{"formula": "cubic Li3Bi", "sg": "Fm-3m", "xc": "DFT (PBE)", "E_f [eV per atom]": -0.54, "observed": "formation enthalpy = -230 kJ/mol (298 K, thermochemical tables)"}
{"formula": "K₂PtC₂", "sg": "P3̄m1", "xc": "DFT (r2SCAN)", "E_f [eV per atom]": -0.23}
{"formula": "Cr₃V₂O₈", "sg": "P2₁", "xc": "PBE+U", "E_f [eV per atom]": -2.33}
{"formula": "NaPt₄Sb₂", "sg": "R3̄m", "xc": "SevenNet-0 (machine-learned potential)", "E_f [eV per atom]": -0.35}
{"formula": "InCuO", "sg": "C2/c", "xc": "RPBE", "remark": "doubtful: it includes the strain energy of another functional's geometry", "E_f [eV per atom]": -0.34}
{"formula": "ScAlN2", "sg": "P3m1", "xc": "PET-OMat-S (machine-learned potential)", "E_f [eV per atom]": -1.49}
{"formula": "calcium hydride iodide (CaHI)", "sg": "P6₃/mmc", "xc": "WC", "E_f [eV per atom]": -1.32}
{"formula": "In₃AlO₆", "sg": "R32", "xc": "DFT (LDA)", "remark": "doubtful: it includes the strain energy of another functional's geometry", "E_f [eV per atom]": -2.15}
{"formula": "BaHfGeCl", "sg": "R3m", "xc": "PW91", "remark": "doubtful: it includes the strain energy of another functional's geometry", "E_f [eV per atom]": -0.81}
{"formula": "VW", "sg": "R-3m", "xc": "DFT (PBE)", "remark": "doubtful: it includes the strain energy of another functional's geometry", "E_f [eV per atom]": -0.06}
{"formula": "AgTl", "sg": "P4/mmm", "xc": "PET-OMat-S (machine-learned potential)", "remark": "doubtful: it relaxed to a cell whose proportions differ from the given one's by over 8%", "E_f [eV per atom]": 0.14}
{"formula": "MnPb", "sg": "P2₁3", "xc": "DFT (PBEsol)", "E_f [eV per atom]": 0.53}
{"formula": "Er₃V₂Se₈", "sg": "R3̄c", "xc": "DFT (PBE)", "E_f [eV per atom]": -1.46}
{"formula": "ZnSnPBi", "sg": "I2₁2₁2₁", "xc": "DFT (PBEsol)", "E_f [eV per atom]": 0.02}
{"formula": "SiC", "sg": "R3m", "xc": "PET-MAD-S 1.6 (machine-learned potential)", "remark": "doubtful: it includes the strain energy of another functional's geometry", "E_f [eV per atom]": 0.53, "observed": "SiC (phase not stated): formation enthalpy = -15 kcal/mol (298 K)"}
{"formula": "cubic barium tin oxide", "xc": "DFT (LDA)", "E_f [eV per atom]": -2.57}
{"formula": "Cs₂RbTaSe₈", "sg": "I4̄2m", "xc": "DFT (PBE)", "remark": "doubtful: it includes the strain energy of another functional's geometry", "E_f [eV per atom]": -0.69}
{"formula": "sodium lanthanum titanate (NaLaTi₂O₆)", "sg": "Amm2", "xc": "MACE-MPA-0 (machine-learned potential)", "E_f [eV per atom]": -3.19}
{"formula": "Ru3Ga", "sg": "P63/mmc", "xc": "DFT (PBEsol)", "remark": "doubtful: it includes the strain energy of another functional's geometry", "E_f [eV per atom]": 0.07}
{"formula": "Al4Te2SeS", "sg": "Pm", "xc": "PBE+D3(BJ)", "E_f [eV per atom]": -0.51}
{"formula": "BaCaHg₂O₄", "sg": "P4/mmm", "xc": "DFT (PBEsol)", "remark": "doubtful: it includes the strain energy of another functional's geometry", "E_f [eV per atom]": -1.63}
{"formula": "BaFe₂HfO₆", "sg": "R32", "xc": "RPBE", "remark": "doubtful: it includes the strain energy of another functional's geometry", "E_f [eV per atom]": -1.72}
{"formula": "CdSnO₂", "sg": "P4mm", "xc": "SevenNet-l3i5 (machine-learned potential)", "remark": "doubtful: it includes the strain energy of another functional's geometry", "E_f [eV per atom]": -0.99}
{"formula": "LaInSb", "sg": "I4₁md", "xc": "AM05", "remark": "doubtful: it includes the strain energy of another functional's geometry", "E_f [eV per atom]": -0.60}
{"formula": "Y₃Sc₄N₇", "sg": "C2/m", "case": "C2/m order with 48% unlike pairs", "xc": "LAK", "remark": "doubtful: it includes the strain energy of another functional's geometry", "E_f [eV per atom]": -1.96}
{"formula": "Na₂ZnSnO₄", "sg": "C222₁", "xc": "DFT (r2SCAN)", "remark": "doubtful: it includes the strain energy of another functional's geometry", "E_f [eV per atom]": -1.76}
{"formula": "Zn2Mn3O8", "sg": "C2/m", "xc": "DFT (PBEsol)", "E_f [eV per atom]": -1.69}
{"formula": "KLaSn2Se6", "sg": "P4/mmm", "xc": "DFT (r2SCAN)", "E_f [eV per atom]": -0.90}
{"formula": "NbMoN", "sg": "P3m1", "xc": "DFT (PBEsol)", "E_f [eV per atom]": -0.61}
{"formula": "AgCuNiBi", "sg": "F4̄3m", "xc": "DFT (PBE)", "E_f [eV per atom]": 0.27}
{"formula": "spinel dilithium molybdate", "xc": "DFT (PBEsol)", "E_f [eV per atom]": -2.22, "observed": "Li2MoO4 (R-3): formation enthalpy = -363.36 kcal/mol (298 K)"}
{"formula": "ScBi₂TiO₆", "sg": "R3", "xc": "RPBE", "remark": "doubtful: it includes the strain energy of another functional's geometry", "E_f [eV per atom]": -2.03}